Simulation summary

DFT (PBE) predicts that tetragonal Lu$_{2}$VCrO$_{6}$ in P4/mmm (in the Pr$_{2}$VCrO$_{6}$ lattice) has a net magnetic moment μ of 0.5 μB per atom.

B3LYP predicts that rhombohedral Bi$_{2}$AlGaO$_{6}$ in R3 has a theoretical band-gap energy of 4.6 eV.

CHGNet 0.3.0 (machine-learned potential) predicts that rhombohedral PdNi in R$\bar{3}$m has a volume per atom of 13 Å³ per atom.

As measured, unstrained SnO2 (tetragonal, P42/mnm) has a band gap of 3.6 eV. DFT (PBEsol) gives anatase-type SnO$_{2}$ in I4$_{1}$/amd ((100) biaxial strain, ε = -4.5%) a theoretical direct band gap of 2.432 eV.

DFT (PBE) gives Ba2SrZr2SnO9 in P3m1 (-2% biaxial strain in the (0001) plane) an out-of-plane strain normal to (0001) of 1.515 %.

DFT (PBEsol) gives rhombohedral YFe$_{3}$ in R$\bar{3}$m a volume per atom of 14 Å³ per atom.

DFT (PBEsol) gives monoclinic InGa$_{3}$P$_{4}$ in Cm a theoretical band-gap energy of 1.0 eV.

DFT (PBEsol) predicts that PdCoO$_{2}$ delafossite (uniaxially strained by -3% along [1$\bar{1}$00]) (remark: doubtful) has an electronic DOS in a window of about ±0.2 eV centered on the Fermi energy of 0.167 states/eV per atom.

DFT (PBE) predicts that trigonal YGaAlN$_{3}$ in P3m1 has a m$_{e}$* of 0.39 m_0.

SevenNet-l3i5 (machine-learned potential) gives CoNiO2 in P2/m (+1.2% biaxial strain in the (001) plane) (remark: doubtful: it relaxed to a cell whose proportions differ from the given one's by over 8%) a volume per atom of 10 Å³ per atom.

MACE-MPA-0 (machine-learned potential) gives Ge3ZrHf2O9 in P4/mmm a volume per atom of 14 Å³ per atom.

DFT (PBEsol) gives monoclinic CdSbS$_{2}$Br in C2/m (uniaxially strained by +3% along [100]) (remark: without LO-TO splitting) a highest phonon wavenumber at q = 0 (without LO–TO splitting) of 311 1/cm.

revPBE gives hexagonal Ag$_{2}$B$_{3}$ in P6$_{3}$/mmc (in the Ru$_{2}$B$_{3}$ lattice) (remark: doubtful) an electronic DOS in a window of about ±0.2 eV centered on the Fermi energy of 0.268 states/eV per atom.

PBE+D3(BJ) predicts that monoclinic K$_{4}$AgAuBi$_{2}$ in C2/m ((100) biaxial strain, ε = +1%) has a theoretical direct band gap of 1.235 eV.

DFT (PBE) gives Zr2VPd3Si3 in Amm2 an E$_{f}$ of -0.8 eV per atom.

Experimentally, TiSe2 (P-3m1) at ambient pressure has a volume of 21.80 Å³/atom (diffraction). GFN1-xTB (tight binding) predicts that tetragonal TiSe$_{2}$ in P4$_{2}$/nmc (under 8 GPa) (remark: doubtful) has a volume per atom of 18 Å³ per atom.

r2SCAN meta-GGA predicts that Ga2Al2N3Sb in Pm has a ⟨d$_{NN}$⟩ (N site, 4-fold coordination) of 1.993 Å.

DFT (PBEsol) predicts that monoclinic Hf$_{3}$Si$_{3}$N$_{8}$ in C2 has a m$_{e}$* of 0.63 m_0.

r2SCAN meta-GGA gives Ga5AlP6 in C222 (+1.2% biaxial strain in the (001) plane) a unit-cell edge length a of 5.522 Å, a length of lattice vector b of 16.57 Å, a c of 5.399 Å, a density ρ of 3.775 g/cm3, an average nearest-neighbor distance of 2.373 Å and a shortest bond length from Ga to its first coordination sphere of 2.371 Å.

DFT (PBEsol) predicts that C15 ZrMo$_{2}$ in Fd$\bar{3}$m ((001) biaxial strain, ε = +0.8%) has a lowest ω$_{opt}$(Γ) (< 0 if imaginary) of 167.2 1/cm.

SevenNet-l3i5 (machine-learned potential) predicts that cubic CoNi$_{3}$Cu$_{8}$ in Pm$\bar{3}$m ((110) biaxial strain, ε = -3.6%) has a strain energy of 11.10 meV per atom and an average in-plane stress (σ$_{xx}$ + σ$_{yy}$)/2 (tensile > 0) of -4.892 GPa.

DFT (PBE) gives cubic LaRh$_{3}$B in Pm$\bar{3}$m (uniaxially strained by +1.5% along [001]) an electronic DOS in a window of about ±0.2 eV centered on the Fermi energy of 0.724 states/eV per atom.

DFT (PBE) gives rhombohedral LiNiO$_{2}$ an electronic DOS in a window of about ±0.2 eV centered on the Fermi energy of 0.586 states/eV per atom, an average band velocity magnitude at E$_{F}$ of 1.644 10⁵ m/s, a degree of spin polarisation around E$_{F}$ of 99.99 % and a highest spin magnetic moment among all atomic sites of 0.761 Bohr magnetons.

r2SCAN meta-GGA predicts that monoclinic CdHgZnTe$_{3}$ in Cm has a density ρ of 6.394 g/cm3, an average nearest-neighbor distance of 2.713 Å, a unit-cell edge length a of 15.03 Å, a length of lattice vector b of 4.523 Å, a c of 6.432 Å and an angle between the a and c axes of the conventional cell of 115.3 degrees.

WC predicts that Mg3 S1 Se1 Te1 in #156 has a m$_{e}$* of 0.20 m_0.

DFT (PBE) predicts that orthorhombic Pb$_{2}$SbNbO$_{6}$ in Amm2 (+2.4% (001) biaxial strain, out-of-plane dimension fixed) (remark: doubtful) has a harmonic mean of the directional hole effective masses of 1.029 m_0.

DFT (PBE) predicts that orthorhombic Na$_{2}$O in Pnma ([100] axis strained by +3%, remaining dimensions unchanged) has a theoretical direct band gap of 1.692 eV.

DFT-LDA gives AgCo3 in Pmmm an electronic DOS in a window of about ±0.2 eV centered on the Fermi energy of 1.091 states/eV per atom, an average band velocity magnitude at E$_{F}$ of 2.801 10⁵ m/s, a degree of spin polarisation around E$_{F}$ of -71.84 % and a highest spin magnetic moment among all atomic sites of 1.700 Bohr magnetons.

PBE+D3(BJ) gives trigonal Mg$_{3}$SiGe$_{2}$N$_{6}$ in P31c a theoretical band-gap energy of 0.5 eV.

DFT (PBEsol) gives monoclinic LiYO2 in P21/c (-1.2% uniaxial strain along [010]) (remark: doubtful) a harmonic mean of the directional hole effective masses of 1.411 m_0.

DFT (PBE) predicts that trigonal Sn$_{3}$STe$_{2}$ in P$\bar{3}$m1 (uniaxially strained by +1% along [0001]) has a lowest ω$_{opt}$(Γ) (< 0 if imaginary) of -61.78 1/cm.

DFT (PBE) predicts that rhombohedral NaLiTaNbO$_{6}$ in R3 has a unit-cell edge length a of 5.389 Å, a c of 13.94 Å, a density ρ of 5.682 g/cm3, an average nearest-neighbor distance of 1.983 Å, a shortest bond length from Li to its first coordination sphere of 2.236 Å and a largest Li–ligand distance in the first coordination shell of 2.241 Å.